First-principles data

Within rev-vdW-DF2, Bi₂Te₂S (space group P6₃mc, #186) is found to have an atomic volume of 31.9 Å^3/atom. In the lab, Bi2Te2S (R-3m) shows a volume of 32.29 Å³/atom (diffraction). Within r2SCAN+U+rVV10, the (011̄1) surface plane of TiO(NO₃)₂ (titanium oxynitrate) (space group P3₁, #144) (remark: perhaps lowered by a distortion) is found to have a surface energy σ of 0.47 J/m². Within r2SCAN, Pm29CdN29S (space group P4/m) is found to have an E_form of -1.64 eV/atom. Within r2SCAN, YBiSc₂B₄O₁₂ (space group P1̄, #2) is found to have an energy of the self-trapped electron level below the conduction band edge of 2.42 eV, an E_ST (electron) of 0.81 eV and an electron self-trapping energy at a metal or metalloid site of 0.81 eV. Within r2SCANh, the calcium gold nitride Ca₂AuN (space group R3̄m, #166) is found to have a calculated band gap E_g of 1.46 eV. Within r2SCAN, the (221) surface plane of lithium iron aluminum oxide Li₂FeAlO₄ (space group C222₁, #20) (remark: may be polar) is found to have a surface energy σ of 1.40 J/m². the zirconium tantalum carbide Zr₃TaC₄ (space group Pm3̄m, #221) was studied in r2SCAN, where its modulus of rigidity (G) equals 197 GPa and its Young's modulus (Y) equals 470 GPa. MgBeSi2P4 (space group I-4) was studied in HSE06, where its magnetic moment per atom equals 0.00 μB/atom. Within r2SCAN+D3, GdAs23Te12Se24 (space group Cm) (remark: the magnetic order is undecided) is found to have a magnetic moment per atom of 0.12 μB/atom. Within r2SCAN+rVV10, the silver zinc gallium selenide AgZn₂GaSe₄ (space group I4̄2m, #121) is found to have a magnetic moment per atom of 0.00 μB/atom. The (0001) surface of Co2Ir3 (space group P63/mmc) (slab: large) was studied in r2SCAN, where its adsorption energy E_ads of F at the r2SCAN level equals 0.54 eV. Within r2SCANh, cobalt blue (CoAl₂O₄) is found to have a calculated min. direct gap of 4.15 eV, a density of 4.46 g/cm3 and an E_hull (compound itself excluded from the hull) of -52 meV atom⁻¹. When CoAl2O4 (Fd-3m) is measured, the density is 4.37 g/cm³ (293 K). When CoAl2O4 (Fd-3m) is measured, the band gap is 3.9 eV (powder, nanostructure, diffuse reflectance). Within r2SCAN, HgIn2SnS6 (space group I41/amd) is found to have a modulus of rigidity (G) of 21 GPa and a Young's modulus (Y) of 57 GPa. Within r2SCAN, the scandium gallium silicide Sc₂GaSi₂ (space group P4/mbm, #127) is found to have a modulus of rigidity (G) of 64 GPa and a Young's modulus (Y) of 158 GPa. A neutral vacancy on the manganese sublattice (VMn) in yttrium manganese silicide Y₃MnSi₅ (space group P6̄2m, #189) (Mn-rich) was studied in r2SCAN, where its E_form equals 0.62 eV. the Li-Rh-Au-In compound LiRh₂Au₂In₇ (space group P1̄, #2) was studied in r2SCAN, where its density equals 9.76 g/cm3, its cohesive energy equals 3.32 eV/atom and its total density of states (TDOS) at E_F equals 0.326 per eV per atom. Within r2SCAN, the Ca-Cu-Ga compound Ca₂Cu₂Ga (space group Immm, #71) is found to have a calculated band gap E_g of 0.00 eV. Ba₃Te₂O₇ (space group C2/c, #15) was studied in PBE0, where its E_form equals -2.03 eV/atom. WZrTeO₈ (space group P2, #3) was studied in r2SCAN, where its atomic volume equals 12.6 Å^3/atom. Within r2SCAN, Co3Ni2Pt (space group C2/m) is found to have a density of 11.72 g/cm3, an E_hull (compound itself excluded from the hull) of 29 meV atom⁻¹, a cohesive energy of 4.92 eV/atom and a total density of states (TDOS) at E_F of 0.64 per eV per atom. the Zn₂HgSi₃As₆ (301) surface (space group I2₁2₁2₁, #24) was studied in r2SCAN, where its surface energy σ equals 0.68 J/m². the rock-salt barium monotelluride (100) surface (space group Fm3̄m, #225) (atoms: as cut) was studied in band alignment in G0W0 (on r2SCAN's bands), where its G₀W₀ ionisation potential (IP) equals 5.34 eV and its E_vac − E_CBM (G_0W_0) equals 2.32 eV. As measured, BaTe (cubic, Fm-3m) has an ionisation energy of 4.8 eV (298 K, photoelectric threshold) and an electron affinity of 1.43 eV (298 K). the strontium lanthanum indium sulfide SrLaInS₄ (space group P2₁, #4) was studied in r2SCAN+rVV10, where its atomic volume equals 26.3 Å^3/atom. the Pt-Sn compound Pt₃Sn (space group P6₃/mmc, #194) was studied in r2SCAN, where its magnetic moment per atom equals 0.00 μB/atom.